Simulation summary

Calculations on Na5InS4 (P2_1/m) with HISS yield a theoretical direct band gap of 3.573 eV.

With DFT-PBEsol, we obtain for LaSeCl(100) surface (Pnma) (t_film = 7.5 Å) a theoretical direct band gap of 1.790 eV.

With HSE06+D3, we obtain for a two-dimensional (2D) nanosheet of Sc2CF2 (P-3m1) (2 monolayers) a theoretical direct band gap of 2.409 eV.

With HISS, we obtain for Ta2TiSiC4(11-20) surface (P3m1) (t_film = 4.9 Å) a theoretical direct band gap of 0.864 eV.

Calculations on PbSn2Te3 (Immm) with DFT (LDA) yield a theoretical direct band gap of 0.151 eV.

Calculations on the (100) surface of Be2Y2SiO7 (P-421m) (3.6 Å film) with DFT-PBEsol yield a theoretical direct band gap of 3.964 eV.

With DFT-HSE06, we obtain for CsCl-type CsH(110) surface (t_film = 10.5 Å) a theoretical direct band gap of 3.518 eV. When CsH (Fm-3m) is measured, the band gap is 4.4 eV (at zero pressure).

Calculations on rutile MgF2(001) surface (t_film = 13.8 Å) with DFT-HSE06 yield a theoretical direct band gap of 8.118 eV. Experimentally, bulk MgF2 (P42/mnm) has a band gap of 12.4 eV (reflectance).

Calculations on CsHO(100) surface (Pnma) (t_film = 11.0 Å) with HISS+SOC yield a theoretical direct band gap of 4.610 eV.

Calculations on Hg2Zn3S2Te3 (Imm2) with MS0 (remark: doubtful: the gap is so narrow that the bands may be crossed or inverted) yield a theoretical direct band gap of 0.048 eV.

Calculations on a two-dimensional (2D) nanosheet of HfSeTe (P-3m1) (2 monolayers) with vdW-DF2 (remark: doubtful: the gap is so narrow that the bands may be crossed or inverted) yield a theoretical direct band gap of 0.719 eV.

With HISS, we obtain for BaCaCdAs2(100) surface (Cmc2_1) (t_film = 8.8 Å) a theoretical direct band gap of 1.371 eV.